{"formula": "AlInN₂", "sg": "P3m1, #156", "xc": "HSE06@PBE", "calculated direct band gap [eV]": 1.577, "experimental value": "Al0.5In0.5N (alloy, wurtzite, P63mc): optical gap = 2.56 eV (film, sputtered on sapphire, degenerate n-type 10^20-10^21 cm-3, Burstein-Moss shifted)"}
{"formula": "lithium aluminum disulfide", "sg": "P3m1, #156", "xc": "HSE06", "calculated direct band gap [eV]": 2.661}
{"formula": "Sn₃ZnO₄", "sg": "Pmm2, #25", "case": "-1.5% biaxial strain parallel to (001)", "xc": "HSE06@PBE", "calculated direct band gap [eV]": 2.179}
{"formula": "Cd₂BiTaO₆", "sg": "R3̄, #148", "case": "ε_biax = -3% in the (0001) plane, all other strains zero", "xc": "HSE06@PBE", "calculated direct band gap [eV]": 3.092}
{"formula": "GeSi₅C₆", "sg": "P3m1, #156", "case": "-4.5% biaxial strain parallel to (0001)", "xc": "LAK", "calculated direct band gap [eV]": 3.784}
{"formula": "HfZr₃Se₈", "sg": "Amm2, #38", "xc": "PBE0@PBE", "calculated direct band gap [eV]": 2.003}
{"formula": "GaAl₃N₄", "sg": "Pm, #6", "case": "+1.5% biaxial strain parallel to (001)", "xc": "r2SCAN", "calculated direct band gap [eV]": 4.003, "experimental value": "Al0.75Ga0.25N (alloy, wurtzite, P63mc): band gap = 5.25 eV (film, 300 K, deep-UV photoluminescence)"}
{"formula": "α-CsCl", "sg": "Pm-3m", "xc": "HSE06@PBE", "calculated direct band gap [eV]": 6.640, "experimental value": "band gap = 8.3 eV (CsCl type, mostly low-temperature values)"}
{"formula": "InAl3O6", "sg": "R-3", "xc": "HSE03", "calculated direct band gap [eV]": 5.352}
{"formula": "BaTaSbO₆", "sg": "F4̄3m, #216", "case": "same cell size and shape as SrTaSbO₆", "xc": "HSE06@PBE", "calculated direct band gap [eV]": 4.933}
{"formula": "monoclinic GaAlO3", "sg": "C2/m", "case": "+4.5% shear strain between [001] and [010]", "xc": "PBEsol", "calculated direct band gap [eV]": 3.310, "experimental value": "GaAlO3 (alloy, R-3c): band gap = 6.45 eV (film, XPS energy-loss onset)"}
{"formula": "CdZnTe₂", "sg": "R3m, #160", "xc": "HSE06@PBE", "calculated direct band gap [eV]": 1.524}
{"formula": "GaAlN₂", "sg": "P3m1, #156", "xc": "PBE0", "calculated direct band gap [eV]": 4.920}
{"formula": "Ga3PAsSb", "sg": "Imm2", "xc": "revPBE", "calculated direct band gap [eV]": 0.400}
{"formula": "Cs₂HBr", "sg": "P4/mmm, #123", "xc": "HSE06@PBE", "calculated direct band gap [eV]": 4.289}
{"formula": "BaSrZrSnO₆", "sg": "F4̄3m, #216", "case": "+2.4% biaxial strain parallel to (001)", "xc": "HSE06@PBE", "calculated direct band gap [eV]": 5.708}
{"formula": "CuGaSTe", "sg": "I2₁2₁2₁, #24", "case": "-0.8% biaxial strain parallel to (010)", "xc": "PBE", "calculated direct band gap [eV]": 0.228}
{"formula": "RbTlPtI₆", "sg": "F4̄3m, #216", "xc": "PW91", "calculated direct band gap [eV]": 0.366}
{"formula": "wurtzite SiGe", "sg": "P63mc", "xc": "WC", "calculated direct band gap [eV]": 0.311}
{"formula": "hexagonal barium dihydride", "xc": "HSE06", "calculated direct band gap [eV]": 3.641}
{"formula": "Cu2AlGaO4", "sg": "P-3m1", "xc": "B3PW91", "calculated direct band gap [eV]": 4.061}
{"formula": "tetragonal lead(II) titanate", "sg": "P4mm, #99", "case": "-3.6% biaxial strain parallel to (110)", "xc": "HSE06", "calculated direct band gap [eV]": 3.819}
{"formula": "Ge₃Si", "sg": "P3m1, #156", "xc": "PBE", "calculated direct band gap [eV]": 0.256}
{"formula": "willemite-II Si3N4", "sg": "I-43d", "case": "-1.5% biaxial strain in the (110) plane", "xc": "GLLB-SC", "calculated direct band gap [eV]": 6.932, "experimental value": "unstrained Si3N4 (c (cubic), Fd-3m): band gap = 4.8 eV"}
{"formula": "2H-tungsten(IV) telluride", "sg": "P6₃/mmc, #194", "case": "+2.4% biaxial strain parallel to (0001)", "xc": "PBE", "calculated direct band gap [eV]": 0.789}
{"formula": "MgCd₂ZnS₄", "sg": "Pmmm, #47", "case": "at p = 3 GPa", "xc": "PBEsol+D3(BJ)+U", "remark": "doubtful: the gap is so narrow that the bands may be crossed or inverted", "calculated direct band gap [eV]": 0.246}
{"formula": "HfZrS4", "sg": "P2/m", "case": "-1% biaxial strain in the (100) plane", "xc": "PBE0@PBE", "calculated direct band gap [eV]": 2.472}
{"formula": "8H-carborundum", "sg": "P6₃mc, #186", "xc": "rSCAN", "calculated direct band gap [eV]": 3.304, "experimental value": "SiC (cubic, F-43m): smallest direct gap = 6.0 eV (300 K)"}
{"formula": "Si4Ge3Sn", "sg": "Pm", "case": "+2% biaxial strain in the (001) plane", "xc": "RPBE", "remark": "doubtful: the gap is so narrow that the bands may be crossed or inverted", "calculated direct band gap [eV]": 0.244}
{"formula": "orthorhombic SiSe2", "sg": "Ibam", "case": "-0.5% biaxial strain in the (100) plane", "xc": "LDA", "calculated direct band gap [eV]": 1.461}
{"formula": "titanium(IV) oxide-B", "case": "+3.6% axial strain in the [001] direction", "xc": "PBEsol", "calculated direct band gap [eV]": 2.907, "experimental value": "unstrained TiO2 (anatase, I41/amd): smallest direct gap = 3.5 eV"}
{"formula": "lead(II) zirconate", "sg": "Amm2, #38", "case": "+2.4% biaxial strain parallel to (001)", "xc": "HSEsol", "calculated direct band gap [eV]": 3.824}